{"formula": "SnCdTe2", "sg": "P3m1, #156", "case": "-1.5% equibiaxial strain in (0001)", "xc": "hybrid DFT (HSE06)", "theoretical energy gap [eV]": 0.47}
{"formula": "B19 VPt", "sg": "Pmma", "xc": "DFT (r2SCAN)", "volume per atom [Å3/atom]": 14.0, "expt.": "VPt (P4/mmm): volume 14.08 Å³/atom (diffraction)"}
{"formula": "CaLu2AlO", "sg": "P4/mmm, #123", "case": "constrained to the CaY2AlO lattice", "xc": "SCAN+rVV10", "average DOS within approximately ±0.2 eV of the Fermi level [states/eV per atom]": 0.495}
{"formula": "HgGeS", "sg": "P3m1", "xc": "BEEF-vdW", "Voigt–Reuss–Hill shear modulus [GPa]": 4.80, "modulus of elasticity (Hill average) [GPa]": 12.67, "C11 [GPa]": 42.37, "C12 [GPa]": 10.41, "C13 [GPa]": 3.68}
{"formula": "Tl2Se (dithallium selenide)", "sg": "P-3m1, #164", "xc": "DFT (r2SCAN)", "mass density [g/cc]": 8.113, "mean nearest-neighbour (NN) spacing [Å]": 3.051, "a-axis length [Å]": 4.453, "unit-cell edge length c [Å]": 5.812, "Tl-site bond length averaged over the 6 nearest neighbours [Å]": 3.329, "expt.": "Tl2Se (phase not stated): density 9.05 g/cm³ (298 K)"}
{"formula": "CNH6F", "sg": "R3m, #160", "case": "under biaxial strain of +1.5% in the (0001) plane, other dimensions fixed", "xc": "HSE06+D3", "remark": "without LO-TO splitting", "top zone-centre optical mode [cm-1]": 3156}
{"formula": "K2CdSiS4", "sg": "C2, #5", "xc": "hybrid DFT (HSE06)", "theoretical smallest valence-to-conduction band gap at the same k-point [eV]": 3.970, "Voigt–Reuss–Hill shear modulus [GPa]": 7.76, "modulus of elasticity (Hill average) [GPa]": 21.37, "isotropic Poisson ratio (VRH)": 0.377, "longitudinal acoustic velocity (polycrystalline average) [km s⁻¹]": 3.819, "isotropic aggregate VS [km s⁻¹]": 1.698}
{"formula": "ordered ZnS0.8Se0.2", "sg": "Imm2, #44", "xc": "DFT (r2SCAN)", "direction-averaged hole mass mh (harmonic mean) [m0]": 0.422}